Formula & Space group & System & Functional & Remark & Result & experiment \\
\hline
Zr$_2$Ti$_3$VO$_2$ & Imm2 & -2.4% uniaxial strain along [010] & r2SCAN+D3(BJ)+SOC & - & theoretical band gap 0.00 eV & - \\
In2GaNAs2 & P3m1 & - & PBEsol & - & elastic Debye temperature 269.9 K & - \\
Ta2Mn2IrRh3 & Fmmm & - & r²SCAN & doubtful: it relaxed to a cell whose proportions differ from the given one's by over 8% & net magnetic moment 0.97 μB/atom & - \\
SrB$_2$PtO$_6$ & R-3 & - & r2SCAN0 & - & theoretical band gap 5.11 eV & - \\
ZrSi2-type HfGe$_2$ & - & -0.75% biaxial strain in the (001) plane & HSE06 & - & density of states within about 0.2 eV of the Fermi level 0.258 states/eV per atom; energy relative to the unstrained cell 1.384 meV/atom; mean in-plane stress, positive in tension -1.553 GPa & - \\
D022 TaAl$_3$ & - & -1.5% biaxial strain in the (100) plane, other dimensions held & HSE06 & without LO-TO splitting & highest zone-center phonon frequency 379 cm-1 & - \\
Cs$_2$NaAlH$_6$ & Fm-3m & - & PET-MAD-S 1.6+D3(BJ) (machine-learned potential) & - & formation energy -0.32 eV/atom & - \\
GaNbO$_4$ & I-4m2 & - & M06-SX & - & theoretical band gap 3.75 eV & - \\
SiC & P4$_2$/mnm & - & GAM & - & volume 10.6 Å³/atom & SiC (24-layer polytype, R3m): volume = 10.37 Å³/atom (diffraction) \\
NbIrCuPt & Pmmm & - & MACE-MPA-0 (machine-learned potential) & without LO-TO splitting & highest zone-center phonon frequency 210 cm-1 & - \\
CaHfN$_2$ & I-42d & - & r²SCAN & without LO-TO splitting & highest zone-center phonon frequency 776 cm-1 & - \\
CsLi2LaI6 & R3 & - & r²SCAN & - & highest zone-centre vibration of the computed cell 197.5 cm⁻¹ & - \\
ordered InAs$_{0.4}$Sb$_{0.6}$ & Imm2 & - & r2SCAN0 & - & theoretical band gap 0.82 eV & InAs0.4Sb0.6 (alloy, F-43m): optical gap = 0.1 eV (298 K, approximate composition of gap minimum; may be raised by Moss-Burstein shift, optical absorption) \\
ordered Cd$_{0.6}$Hg$_{0.4}$S$_{0.8}$Te$_{0.2}$ & Imm2 & -3% biaxial strain in the (100) plane & HISS+SOC & - & volume 25.9 Å³/atom & - \\
CuAlTe$_2$ & R-3m & - & PBEsol & - & bulk modulus 74 GPa & - \\
PbSi$_3$ & P3m1 & - & r²SCAN & metallic, and in good metals electrons carry most of the heat; the lattice part leaves out scattering by electrons, so may be too high & lowest optical phonon at the zone centre (negative if imaginary) 62.64 cm⁻¹; mean lattice thermal conductivity at 300 K 31.32 W/(m K); lattice thermal conductivity across the c axis at 300 K 37.12 W/(m K); lattice thermal conductivity along the c axis at 300 K 19.73 W/(m K); mean lattice thermal conductivity at 300 K with a single isotope of each element 32.24 W/(m K) & - \\
Mg3Pt6CoNi2 & C2/m & - & PBEsol+DMFT & - & largest lasting moment of a d shell in the paramagnet 1.566 μB; largest instantaneous moment of a d shell 1.875 μB; mass enhancement of the quasiparticles 2.538 & - \\
Bi$_4$PdRh & P2/m & - & PET-MAD-S 1.6 (machine-learned potential) & - & volume 25.6 Å³/atom & - \\
Al$_6$P$_5$As & C222 & - & PET-OMAD-S (machine-learned potential) & without LO-TO splitting & highest zone-center phonon frequency 437 cm-1 & - \\
CaAl$_2$Te$_4$ & Cccm & - & HSE06 & - & theoretical band gap 2.12 eV & - \\
ordered AlP$_{0.25}$As$_{0.75}$ & P-4m2 & - & r²SCAN & - & lowest optical phonon at the zone centre (negative if imaginary) 90.09 cm⁻¹; mean lattice thermal conductivity at 300 K 59.18 W/(m K); lattice thermal conductivity across the c axis at 300 K 63.86 W/(m K); lattice thermal conductivity along the c axis at 300 K 49.82 W/(m K); mean lattice thermal conductivity at 300 K with a single isotope of each element 59.18 W/(m K) & - \\
Ta$_3$Fe$_3$Ni$_3$Al$_2$Ga & Imm2 & - & SevenNet-0 (machine-learned potential) & - & shear modulus (Hill average) 20.07 GPa; Young's modulus (Hill average) 58.25 GPa; highest zone-centre vibration of the computed cell 295.4 cm⁻¹; energy of mixing from TaFeNiAl and TaFeNiGa in the F-43m structure -4.063 meV/atom; Poisson's ratio (Hill average) 0.451; longitudinal speed of sound in a polycrystal 4.597 km/s & - \\
CuHg$_2$InTeS$_3$ & P1 & - & LDA & - & volume 24.4 Å³/atom & - \\
CaMgPH & R-3m & - & HSE06 & - & volume 18.5 Å³/atom & - \\
delafossite PdCoO$_2$ & - & +3.6% shear strain between [11-20] and [0001] & PBEsol+DMFT & - & largest lasting moment of a d shell in the paramagnet 0.049 μB; largest instantaneous moment of a d shell 1.031 μB; mass enhancement of the quasiparticles 1.220 & - \\
TiAs & P-6m2 & -3% biaxial strain in the (0001) plane & r²SCAN & - & lowest optical phonon at the zone centre (negative if imaginary) 259.6 cm⁻¹ & - \\
VZn$_3$ & P6$_3$/mmc & - & TM & doubtful: it includes the strain energy of another functional's geometry & formation energy -0.01 eV/atom & - \\
ZrSiSb$_2$ & Amm2 & - & r²SCAN & - & formation energy -0.42 eV/atom & - \\
Li$_2$CaTiO$_4$ & I-42m & - & PBEsol & - & hole mass (harmonic mean over directions) 3.086 m_e; shear modulus (Hill average) 32.96 GPa; Young's modulus (Hill average) 87.44 GPa; elastic constant C11 219.3 GPa; elastic constant C12 53.94 GPa & - \\
Ta3Ir5 & Amm2 & at 12 GPa & PBEsol & without LO-TO splitting & highest zone-center phonon frequency 229 cm-1 & - \\
K$_6$O$_2$S & P-31m & - & SevenNet-l3i5 (machine-learned potential) & - & shear modulus (Hill average) 9.36 GPa; Young's modulus (Hill average) 24.82 GPa; elastic constant C11 40.42 GPa; elastic constant C12 21.76 GPa; elastic constant C13 16.59 GPa; elastic constant C33 28.94 GPa & - \\
Al2BAs2Sb & Imm2 & on the lattice of Ga2BAs2Sb & revTPSS & - & theoretical band gap 0.81 eV & - \\